crystal	symmetry	case	measured	theory	remark	result
Ga<sub>3</sub>Pd<sub>2</sub>	P6<sub>3</sub>/mmc	-	-	optB88-vdW	-	density of states within about 0.2 eV of the Fermi energy 0.369 states/eV per atom
Ba<sub>3</sub>GaIn<sub>2</sub>Mg<sub>3</sub>	P-62m	-	-	r²SCAN+SOC	doubtful	density of states within about 0.2 eV of the Fermi energy 0.893 states/eV per atom
W3VCrN5	R3m	-	-	r2SCAN	not the ground state	crystallographic density D<sub>x</sub> 12.43 g/cc; nearest-neighbor distance averaged over all atoms 2.113 angstrom; unit-cell parameter a 2.869 angstrom; unit-cell parameter c 40.73 angstrom; mean W-site bond distance (CN = 6) 2.193 angstrom
B<sub>5</sub>Bi<sub>2</sub>PSb<sub>2</sub>	I-4m2	-	-	HSE06	doubtful	calculated band-gap energy 0.32 eV
Hf<sub>2</sub>InTi<sub>2</sub>	Pmmm	ε<sub>biax</sub> = -2% in the (001) plane	-	r2SCAN	-	longest Hf–X distance (X = first-shell neighbor) 3.405 angstrom; strain perpendicular to the (001) plane 2.172 %
C8O4Se2	Pnnm	at 1 GPa	C8O4Se2 (Pnnm) at ambient pressure: volume 15.39 Å³/atom (diffraction)	rVV10	-	mean atomic volume 14.0 Å^3/atom
gamma-InSe	R3m	+1% uniaxial strain along [1-100]	unstrained InSe (rhombohedral, R3m): band gap 1.32 eV (indirect)	HSE06+D3	-	calculated band-gap energy 1.14 eV
NbTa<sub>6</sub>W<sub>5</sub>	Immm	-	-	r2SCAN	-	crystallographic density D<sub>x</sub> 17.10 g/cc; nearest-neighbor distance averaged over all atoms 2.791 angstrom; unit-cell parameter a 4.582 angstrom; length of lattice vector b 6.473 angstrom; unit-cell parameter c 13.74 angstrom; mean Nb-site bond distance (CN = 8) 2.822 angstrom
F<sub>6</sub>NiPb<sub>2</sub>	P-3m1	constrained to the Ba<sub>2</sub>NiF<sub>6</sub> lattice	-	PBEsol+U	-	magnetic moment 0.22 μB/atom
MgVSe2	C2/m	-	-	PBEsol	-	crystallographic density D<sub>x</sub> 5.159 g/cc; nearest-neighbor distance averaged over all atoms 2.631 angstrom; unit-cell parameter a 6.342 angstrom; length of lattice vector b 3.788 angstrom; unit-cell parameter c 6.626 angstrom; β (conventional cell) 109.5 °
CaF<sub>6</sub>Ni	R-3	-	-	r2SCAN	-	compression modulus 32 GPa
CoCuRuTi	Pmmm	-	-	MS2	-	density of states within about 0.2 eV of the Fermi energy 0.518 states/eV per atom; average electron speed at the Fermi level 4.248 10⁵ m/s; spin polarisation in the vicinity of the Fermi level -36.36 %; maximum spin magnetic moment on a single atom 1.389 Bohr magnetons
C<sub>3</sub>HfTa<sub>2</sub>V	R3m	ε<sub>biax</sub> = +2% in the (0001) plane	-	BEEF-vdW	-	density of states within about 0.2 eV of the Fermi energy 0.727 states/eV per atom; strain-induced change in total energy 10.49 meV per atom; average in-plane normal stress (+ tensile, − compressive) 6.948 GPa
CsS<sub>2</sub>Ti	R3m	-	-	r²SCAN+rVV10	-	enthalpy of formation -1.61 eV/atom
MoNb<sub>2</sub>O<sub>8</sub>	Cmm2	-	-	HSE06	-	mean atomic volume 13.8 Å^3/atom
CdPtSn	F-43m	-	-	rVV10	-	elastic constant C<sub>44</sub> 19.34 GPa; Hill-averaged Poisson ratio 0.392; speed of sound (longitudinal, polycrystalline) 3.256 km s⁻¹; polycrystalline transverse sound velocity 1.373 km s⁻¹; θ<sub>D</sub> from the mean sound velocity 162.1 K